Calculated properties

formula	space group	system	functional	remark	highest zone-center phonon frequency [cm⁻¹]	expt.
titanium orthosilicate	P2	under uniaxial strain of -1.5% in the [001] direction	DFT (PBEsol)	without LO-TO splitting	1106	-
RhNiCu intermetallic	Fmm2	-	PET-OMat-S (machine-learned potential)	without LO-TO splitting	248	-
BaCu2S3	Cmcm	-	PET-OMat-S (machine-learned potential)	without LO-TO splitting	307	-
tetradymite-type Sb2SeTe2	-	under uniaxial strain of +1.5% in the [11-20] direction	PBE+D3(BJ)	without LO-TO splitting	177	unstrained Sb2SeTe2 (rhombohedral tetradymite-type, R-3m): highest zone-centre phonon 168 cm⁻¹ (300 K, polarised micro-Raman)
hafnium molybdenum carbide (HfMoC2)	P4/mmm	-	PET-MAD-S 1.6 (machine-learned potential)	without LO-TO splitting	625	-
Ga2AlNAs2	P3m1	-	MACE-MPA-0 (machine-learned potential)	without LO-TO splitting	552	-
Li2Co3TaO8	R-3m	-	MACE-MPA-0 (machine-learned potential)	without LO-TO splitting	657	-
tetragonal tungsten silicide	-	-	SevenNet-0 (machine-learned potential)	without LO-TO splitting	339	WSi2 (I4/mmm): highest zone-centre phonon 450 cm⁻¹ (film, Raman scattering)